DFT results

Task: estimate the DD-r2SCANH+SOC result for the Va_{O} (q = 0) defect (site 2 of 4) in TaNbO₄ (#80) (24 atoms per supercell).
Answer: calculated widest DOS gap near the Fermi level EF 0.889 eV and calculated HOMO-LUMO energy gap ΔEHL 0.889 eV

Task: estimate the PBEsol result for the Tl_{In} defect (site 2 of 2) in KInBr₃ (#147) (1 in every 8 substituted).
Answer: calculated widest DOS gap near the Fermi level EF 1.869 eV and calculated HOMO-LUMO energy gap ΔEHL 1.869 eV

Q: What does r²SCAN give for the Va_{Br} (q = 0) defect (next to 8 Br, 2 La, 1 Na and 1 Sr) in NaSrLaBr₆ (#143) (27 atoms per supercell) (remark: doubtful: two programs disagree under PBEsol)?
A: The calculated widest DOS gap near the Fermi level EF is 3.382 eV.

Q: What does LAK give for the Te_{Mg} defect in ilmenite-type magnesium metagermanate (#148) (1 in every 8 substituted) (remark: doubtful)?
A: The calculated widest DOS gap near the Fermi level EF is 2.169 eV.
Measurements on undoped MgGeO3 (Pbca) find an optical gap of 5.68 eV (polycrystal, 295 K, diffuse reflectance).

Task: estimate the DD-r2SCANH result for Hf substituting for Ti in Sr3Ti2SnO9 (P-3m1) (1 in 4).
Answer: calculated widest DOS gap near the Fermi level EF 4.825 eV and calculated HOMO-LUMO energy gap ΔEHL 4.825 eV

Task: estimate the DD-RSH-CAM result for the S_{O} defect (site 2 of 6) in ε-silver vanadium oxide (dopant: S, 9.09%).
Answer: calculated widest DOS gap near the Fermi level EF 2.596 eV and calculated HOMO-LUMO energy gap ΔEHL 2.596 eV
In the lab, Ag2V4O11 (C2/m) shows a band gap of 2.1 eV (nanostructure, UV-vis absorption).

Q: What does r²SCAN give for the Fᵢ (q = 0) defect in HgZn₃Te₄ (#25) (32 atoms per supercell)?
A: The calculated widest DOS gap near the Fermi level EF is 1.121 eV and the calculated HOMO-LUMO energy gap ΔEHL is 0.000 eV.

Q: What does PBEsol give for the Liᵢ (q = 0) defect in KLiZnTe₂ (#119) (25 atoms per supercell)?
A: The calculated widest DOS gap near the Fermi level EF is 1.517 eV and the calculated HOMO-LUMO energy gap ΔEHL is 0.000 eV.